Computed values

We ran LDA on AuIn3 (P42/mnm) and found that its volume per atom is 25.1 Å3/atom.
When WMoSeTe3 (Pm) is calculated with optB88-vdW, the volume per atom is 26.1 Å3/atom.
We ran PET-OMat-S+D3(BJ) (machine-learned potential) on SeS (P2) and found that its volume per atom is 24.4 Å3/atom.
When P-Cu2WS4 (-3% equibiaxial strain in (001)) is calculated with PET-OMAD-S+D3(BJ) (machine-learned potential), the volume per atom is 18.7 Å3/atom.
We ran MACE-MPA-0 (machine-learned potential) on WTiV2Si4 (Pmm2) (-2.25% equibiaxial strain in (100)) and found that its volume per atom is 13.7 Å3/atom.
We ran rigid-ion Morse (force field) on Ba2SrTi3O9 (Amm2) (+1.6% equibiaxial strain in (001)) (remark: doubtful) and found that its volume per atom is 12.9 Å3/atom.
When CaZn2Pb2 (P4/nmm) is calculated with PET-OMAD-S (machine-learned potential), the volume per atom is 25.0 Å3/atom.
When HfTaSi2 (Pmm2) (at 2.5 GPa) is calculated with PET-MAD-S 1.6 (machine-learned potential), the volume per atom is 16.3 Å3/atom.
We ran PBEsol on TaNbN2 (Pmma) and found that its volume per atom is 10.4 Å3/atom.
We ran PBE+D3(BJ) on KInSn2O6 (P4/mmm) and found that its volume per atom is 13.5 Å3/atom.
We ran LDA on Ni2Al (P-3m1) (+3% strain applied along the [11-20] axis) and found that its volume per atom is 10.9 Å3/atom.
When L21 YbAu2In is calculated with PBEsol, the volume per atom is 19.9 Å3/atom. Measurements on it find a volume of 20.18 Å³/atom (diffraction).
When Pb2ZrNbO6 (P4/mmm) (optimization started from an orthorhombic Pmmm cell) is calculated with r2SCAN, the volume per atom is 13.9 Å3/atom.
When TaSbO5 (P2/m) is calculated with PBEsol, the volume per atom is 12.3 Å3/atom.
We ran r²SCAN+rVV10 on β-GaN (+2.4% strain applied along the [001] axis) and found that its volume per atom is 11.4 Å3/atom. Experiment gives unstrained GaN (P63mc) a volume of 11.52 Å³/atom (diffraction).
When Mg4As2O9 (P-3c1) (-1.2% equibiaxial strain in (0001)) is calculated with PET-OMAD-S (machine-learned potential), the volume per atom is 9.8 Å3/atom.